Computed values

[MS0] InGaSbAs [Pm, No. 6] (remark: doubtful: it includes the strain energy of another functional's geometry): energy of formation = -0.2 eV/atom
[r²SCAN+rVV10] eta-Mn3N2 [I4/mmm]: density of states within about 0.4 eV of the Fermi level = 0.317 states/eV per atom, largest spin moment on one atom = 3.504 μB; vs measured: ordered moment = 3.4 μB (for Mn, 11 K, neutron powder diffraction)
[DFT-LDA] MgSc2HfO6 [R-3, No. 148]: elastic constant C33 = 153.7 GPa, elastic constant C44 = 47.62 GPa, Poisson's ratio (Hill average) = 0.256, longitudinal speed of sound in a polycrystal = 6.556 km/s, transverse speed of sound in a polycrystal = 3.752 km/s, elastic Debye temperature = 548.4 K
[DFT (r2SCAN)] SrCaZrPbO6 [R3, No. 146], +1.6% axial strain along [1-100] at fixed cross-section: mean distance to the nearest neighbour = 2.173 Å, shortest distance from Ca to its first shell of neighbours = 2.398 Å, longest distance from Ca to its first shell of neighbours = 2.480 Å
[DFT (r2SCAN)] ZrCu2Ga [Fm-3m, No. 225], -1.5% [111] uniaxial strain: density of states within about 0.2 eV of the Fermi level = 0.280 states/eV per atom, mean Fermi velocity = 7.885 10⁵ m/s, energy relative to the unstrained cell = 1.758 meV/atom, uniaxial stress, positive in tension = -2.727 GPa
[DFT (PBEsol)] Ti2TaNbC4 [P4mm, No. 99]: bulk modulus = 299 GPa
[DFT (PBEsol)] Al3PAs2 [P3m1, No. 156]: volume = 22 Å³/atom
[HISS] tin(II) bromide [C2/m, No. 12]: theoretical band gap = 2.7 eV; vs measured: SnBr2 (Pnma): band gap = 3.4 eV
[WC] CaMgSe2 [P4/mmm]: volume = 23 Å³/atom
[AM05] barium zirconate [Imma, No. 74], constrained to the SrZrO3 lattice: theoretical smallest direct gap = 3.284 eV; vs measured: unstrained BaZrO3 (cubic perovskite, Pm-3m): smallest direct gap = 4.86 eV (UV-visible transmittance)
[hybrid DFT (HSE06)] RhPdZnGa [P4mm, No. 99]: density of states within about 0.2 eV of the Fermi level = 0.222 states/eV per atom, mean Fermi velocity = 8.093 10⁵ m/s
[DFT-LDA] BSH [P21/m, No. 11]: lowest optical phonon at the zone centre (negative if imaginary) = 61.66 cm⁻¹